DFT results

orthorhombic SiSr₄Zn₃ (space group Pmm2, #25) by r2SCAN => average volume per atom 30.6 Å3/atom
trigonal Sb₂Se₆SnTl₂ (space group P3̄1m, #162), no spin by r2SCAN+rVV10 => average volume per atom 29.4 Å3/atom
defect chalcopyrite Ga₂HgS₄ by r2SCAN => average volume per atom 22.9 Å3/atom [measured: volume 22.21 Å³/atom (diffraction)]
monoclinic MnO₆Sm₂Ti (space group P2₁/c, #14) by r2SCAN+U => average volume per atom 12.2 Å3/atom [measured: volume 12.14 Å³/atom (diffraction)]